LiYRhSb (F-43m)
functional: MS2
mean atomic volume: 17.9 Å³/atom

Fr2BaSrF6 (Fm-3m)
functional: PET-MAD-S 1.6 (machine-learned potential)
mean atomic volume: 24.2 Å³/atom

Ti₃C (Immm)
functional: MS1
mean atomic volume: 14.7 Å³/atom

Ag2ZnIn2Se4S (Cm)
functional: PET-OMat-S (machine-learned potential)
mean atomic volume: 27.0 Å³/atom

AgPtSb (F4̄3m)
functional: LDA
mean atomic volume: 20.1 Å³/atom

Mg₃Y₄Al (P4/mmm)
functional: HISS
mean atomic volume: 26.6 Å³/atom

SrCaRh₄Sn₄ (Cmmm)
functional: rev-vdW-DF2
mean atomic volume: 23.0 Å³/atom

Sn₃C (Imm2)
functional: PET-OMat-S (machine-learned potential)
mean atomic volume: 26.9 Å³/atom

HfTaIn₄ (P4/mmm)
functional: HSE06
mean atomic volume: 22.3 Å³/atom

AcAgOSe (P4/nmm)
functional: vdW-DF-cx
mean atomic volume: 20.5 Å³/atom

Zn₂SnSiAs₄ (I4̄2m), (001) in-plane biaxial strain of +0.8%
functional: HISS
mean atomic volume: 23.2 Å³/atom

β′-MoO₃ (P2₁/c), (001) in-plane biaxial strain of +2%
functional: CHGNet 0.3.0 (machine-learned potential)
mean atomic volume: 14.9 Å³/atom
measured: unstrained MoO3 (P21/c): volume 13.18 Å³/atom (diffraction)

LiCdGaTe3 (Cm)
functional: MACE-MPA-0 (machine-learned potential)
mean atomic volume: 32.5 Å³/atom

InGa₃Te₂S₂ (P3m1)
functional: HSE06+D3(BJ)
mean atomic volume: 25.5 Å³/atom

Ni2Al (P-62m)
functional: r2SCAN
mean atomic volume: 11.4 Å³/atom

InGa₂P₃ (P3m1)
functional: PBEsol
mean atomic volume: 21.8 Å³/atom